Computed values

DFT-r2SCAN gives BaHf(PO4)2 (C2/m) a calculated smallest direct gap of 5.70 eV.
DFT-HSE06 predicts that cubic gold sulfide (Au₂S) (Pn-3m) has a calculated smallest direct gap of 2.81 eV and a calculated Eg (with SOC) of 2.35 eV.
DFT-HSE06 gives MgCdBr4 (R-3m) a calculated smallest direct gap of 4.45 eV.
DFT-r2SCAN predicts that tetragonal CaAlCH (P4/nmm) has a calculated smallest direct gap of 1.96 eV.
DFT-HSE06 predicts that orthorhombic sodium lithium uranium oxide (NaLiUO₄) (Pnma) has a calculated smallest direct gap of 3.99 eV and a calculated Eg (with SOC) of 3.49 eV.
DFT-HSE06 predicts that BaCu2SnS4 (P3121) has a calculated smallest direct gap of 1.62 eV and a calculated Eg (with SOC) of 1.60 eV. When BaCu2SnS4 (P3121) is measured, the band gap is 1.96 eV (powder, 295 K, diffuse reflectance).
DFT-HSE06 predicts that monoclinic cesium lithium sulfide (CsLi₃S₂) (C2/m) has a calculated smallest direct gap of 4.30 eV.
DFT-HSE06 gives trigonal intermetallic BaMg₂Bi₂ (P-3m1) a calculated smallest direct gap of 1.12 eV.
DFT-HSE06 predicts that tetragonal SiS2 (I-42d) has a calculated smallest direct gap of 3.96 eV.
DFT-HSE06 gives monoclinic Au3 I1 Te1 (P2₁/m) a calculated smallest direct gap of 0.65 eV.
DFT-HSE06 gives orthorhombic calcium lead titanium oxide (CaPbTi₂O₆) (Pmc2₁) a calculated smallest direct gap of 3.55 eV.
DFT-HSE06 gives α-Sr₃(PO₄)₂ a calculated smallest direct gap of 7.61 eV.
r²SCAN+rVV10 predicts that IrI3 (Cmcm) (no spin) has a calculated smallest direct gap of 0.60 eV.
r²SCAN+U gives monoclinic lithium cobalt fluoride (Li₃CoF₅) (P2₁) a calculated smallest direct gap of 3.93 eV.
DFT-HSE06 gives Ra2BaI3F3 (Cmme) a calculated smallest direct gap of 5.19 eV.
HSE06+D3 predicts that NaMgSb (Pnma) has a calculated smallest direct gap of 1.92 eV, a D_calc of 3.84 g/cm3 and a ΔE vs. competing phases of -121 meV/atom.